Simulation summary

crystal  symmetry  case  measured  method  remark  result
Cs2CdPbBr6  Fm-3m  +2% biaxial strain in the (001) plane  -  LAK  -  hole effective mass mh* harmonically averaged over directions 0.532 m_0
ordered Sc0.5In0.5N  R-3m  at 4 GPa  -  DFT-PBE  -  lowest zone-center optical phonon frequency (negative if imaginary) 133.0 1/cm; mean high-frequency relative permittivity 9.086; static refractive index n(0) averaged over directions 3.014; optical birefringence (extraordinary minus ordinary) -0.074
ordered Sn0.5Ge0.5Se2  P-3m1  -  -  PBE+D3(BJ)  -  E_form -0.24 eV atom⁻¹
Cu3Co2Ni  P-3m1  -  -  PET-OMat-S (machine-learned potential)  without LO-TO splitting  top zone-centre optical mode 267 1/cm
CoPd5Cl2  -  sheet  -  DFT-PBE  -  mean density of states in a window of roughly ±0.2 eV centred on EF 1.185 states/eV per atom; spin polarization P close to the Fermi level -58.29 %; maximum local spin moment 2.326 μ_B
SiO2  Ama2  -1% biaxial strain in the (100) plane  -  DFT (LDA)  doubtful  hole effective mass mh* harmonically averaged over directions 4.114 m_0
Mn3BN3  P4/mmm  -  -  DFT-r2SCAN  doubtful  volume per atom 9.9 Å³ per atom
PtNi3Al4  P4/mmm  -  -  DFT-PBEsol  -  volume per atom 12.4 Å³ per atom
zinc-blende GaP  F-43m  -  bulk modulus = 87.4 GPa (zincblende, EXAFS)  DFT-PBE  -  B0 77 GPa
IrCo2  P3m1  at 6 GPa  -  DFT-PBE  -  magnetic moment 0.00 Bohr magnetons per atom
ordered Ga0.5Al1.5O3  R3  +2.25% shear strain between [1-100] and [11-20]  Ga0.5Al1.5O3 (alloy, R-3c): band gap = 7.88 eV (film, XPS energy-loss onset)  DFT-HSE06  -  computed band-gap energy 6.36 eV
Y3In2BN6  P4mm  -  -  DFT-r2SCAN  -  volume per atom 13.3 Å³ per atom
ScGa3O6  Cm  +2.4% biaxial strain in the (001) plane, other dimensions held  -  DFT-PBEsol  -  strain energy 9.817 meV/atom; half-trace of the in-plane stress tensor (compression negative) 5.511 GPa
ordered Mg0.5Zn0.5Se  R3m  -  -  MACE-MPA-0 (machine-learned potential)  -  B0 51 GPa
CoAgCuPd  P3m1  +2.4% biaxial strain in the (0001) plane  -  DFT-r2SCAN  -  mean density of states in a window of roughly ±0.4 eV centred on EF 0.707 states/eV per atom; spin polarization P close to the Fermi level -59.56 %; maximum local spin moment 2.059 μ_B
1T-RhTe2  P-3m1  -  -  vdW-DF  doubtful: it relaxed to a cell whose proportions differ from the given one's by over 8%  lowest zone-center optical phonon frequency (negative if imaginary) 105.9 1/cm
InAlPAs  Pmm2  -2% uniaxial strain along [100]  -  DFT-PBEsol  doubtful  conduction-band effective mass 0.30 m_0
Cs2GeI6  Fm-3m  -3.6% uniaxial strain along [110]  -  SevenNet-0 (machine-learned potential)  -  lowest zone-center optical phonon frequency (negative if imaginary) 14.58 1/cm
HfSSe  P3m1  P3m1 order with 25% unlike pairs  -  PBE+D3(BJ)  -  E_form -1.51 eV atom⁻¹
Al2NP  P3m1  -  -  PBE+D3(BJ)  -  E_form -0.70 eV atom⁻¹
Mg3Hg4S2Se5  R3m  -  -  AM05  -  volume per atom 27.4 Å³ per atom
zincblende HgSe  F-43m  -  bulk modulus = 51.6 GPa (zinc blende, high-pressure elastic constant measurement)  DFT-PBEsol  -  B0 51 GPa
Mn2SnMoO7  Cm  +1% biaxial strain in the (001) plane  -  DFT (LDA)  -  volume per atom 13.5 Å³ per atom
SnSe  P42/mmc  -  SnSe (Fm-3m): volume = 27.27 Å³/atom (diffraction)  DFT-PBEsol  -  volume per atom 29.2 Å³ per atom
Sc2AlN3  R3  on the lattice of Ga2AlN3  -  DFT-PBE  -  lowest zone-center optical phonon frequency (negative if imaginary) 99.07 1/cm; mean high-frequency relative permittivity 6.134; static refractive index n(0) averaged over directions 2.477; optical birefringence (extraordinary minus ordinary) 0.038
ZrPtS4  C2/m  -1.5% biaxial strain in the (100) plane  -  HSE06@PBE  -  computed band-gap energy 1.00 eV
layered LiCoO2  R-3m  +0.5% uniaxial strain along [0001]  -  vdW-DF-cx  -  lowest zone-center optical phonon frequency (negative if imaginary) 281.2 1/cm
2H-SiC  -  -  SiC (phase not stated): formation enthalpy = -65.3 kJ/mol, or -0.338 eV/atom (298 K)  AM05  -  E_form -0.26 eV atom⁻¹
ordered In0.75Ga0.25Sb  P-43m  -  -  DFT-PBEsol  -  volume per atom 32.8 Å³ per atom
TiSi2O6  C2  -  -  DFT-r2SCAN  -  computed smallest direct gap 4.842 eV
orthorhombic ZnGeN2  Pna21  -2% biaxial strain in the (001) plane  unstrained ZnGeN2 (Pna21): band gap = 3.2 eV  DFT-PBEsol  -  computed band-gap energy 1.72 eV
ordered CdS0.25Se0.25Te0.5  P2/m  -  -  PET-MAD-S 1.6 (machine-learned potential)  -  E_form -0.52 eV atom⁻¹